First-principles data

MoB2O6 (Pmn21) was studied in r²SCAN, where its volume equals 12 Å³ per atom.
gurimite (Ba<sub>3</sub>V<sub>2</sub>O<sub>8</sub>) was studied in GGA-PBE, where its volume equals 16 Å³ per atom. Experimentally, it has a volume of 15.79 Å³/atom (diffraction).